Computed values

optB88-vdW predicts that WS2 (space group P6_3/mmc) has an elastic constant C44 of 14.07 GPa and a Poisson's ratio (Hill average) of 0.227.
PBEsol gives MgCdO2 (space group P4/mmm) a volume of 12 Å³/atom.
PBE predicts that SrPd2AsP (space group I4mm) has a volume of 19 Å³/atom.
r2SCAN gives NbWMo2C2Si2 (space group P3m1) (2/2 superlattice) a volume of 13 Å³/atom.
PBEsol predicts that ordered Ga0.5Al0.5Sb (space group Cm) has an energy of formation of -0.1 eV/atom.
HSEsol gives a sheet of Zn2AsBr a calculated band gap of 0.9 eV.
LDA gives Re4S2Se5Te (space group P3m1) a density of states within about 0.4 eV of the Fermi level of 0.667 states/eV per atom.
SevenNet-l3i5 (machine-learned potential) gives a sheet of TaS2 (remark: doubtful: it includes the strain energy of another functional's geometry) an energy of formation of -1.1 eV/atom.
PBE+D3(BJ) predicts that a sheet of GeScSbSe4 (two monolayers in the same orientation, selenium above scandium) (remark: doubtful: the gap is so narrow that the bands may be crossed or inverted) has a calculated band gap of 0.0 eV.
RPBE+D3 gives a sheet of SnTe2 an energy of formation of 0.0 eV/atom.
rev-vdW-DF2 predicts that a sheet of PbBr2 has an electron affinity of 4.4 eV.
PBE+D3(BJ) gives a sheet of ordered In0.5Ga0.5S (180°-twisted bilayer, S-on-Ga stacking) (remark: doubtful) an electron affinity of 4.3 eV.
Experimentally, AlAs (F-43m) has a volume of 22.67 Å³/atom (diffraction). LDA predicts that zinc-blende AlAs (space group F-43m) has a volume of 22 Å³/atom.
PBEsol gives SnPbSSe (space group P3m1) (3/3 superlattice) a density of 6.757 g/cm³, a mean distance to the nearest neighbour of 2.857 Å, a lattice constant a of 4.074 Å, a lattice constant c of 22.41 Å, a mean distance from Pb to its 6 nearest neighbours of 3.036 Å and a mean distance from Sn to its 6 nearest neighbours of 2.985 Å.
PET-MAD-S 1.6+D3(BJ) (machine-learned potential) predicts that SiGeTeS3 (space group P1) (1 + 1 superlattice) has a volume of 25 Å³/atom.
PET-OMat-S (machine-learned potential) gives MgCd2ZnTe4 (space group Cm) a shear modulus (Hill average) of 14.22 GPa, a Young's modulus (Hill average) of 37.69 GPa, a Poisson's ratio (Hill average) of 0.326, a longitudinal speed of sound in a polycrystal of 3.310 km/s, a transverse speed of sound in a polycrystal of 1.683 km/s and an elastic Debye temperature of 173.2 K.
WC gives ZrWC (space group P3m1) a density of states within about 0.4 eV of the Fermi level of 0.572 states/eV per atom.
rev-vdW-DF2 gives SbAsS2I2 (space group P2_1/m) (4/4 superlattice) a mean electron mass of 0.29 m_e.
LDA predicts that InGaAlAs2Sb (space group Pmn2_1) (2/2 superlattice) (remark: doubtful: it includes the strain energy of another functional's geometry) has an energy of formation of -0.2 eV/atom.
PBE predicts that ordered AlP0.5Sb0.5 (space group R3m) has a calculated band gap of 0.3 eV.
PBE predicts that WMoSe2S2 (space group P-6m2) (2 + 2 superlattice) (remark: doubtful) has a hole mass (harmonic mean over directions) of 0.646 m_e.
In the lab, ZrN (Fm-3m) shows a volume of 11.99 Å³/atom (diffraction). LAK gives ZrN (space group P63/mmc) a volume of 12 Å³/atom.
CHGNet 0.3.0 (machine-learned potential) predicts that MnFeC2O6 (space group R-3) (1 + 1 superlattice) (remark: not the ground state) has an elastic Debye temperature of 376.1 K.
MACE-MPA-0 (machine-learned potential) gives CoNi3Al4Si4 (space group P2_1/m) (4/4 superlattice) a bulk modulus of 134 GPa.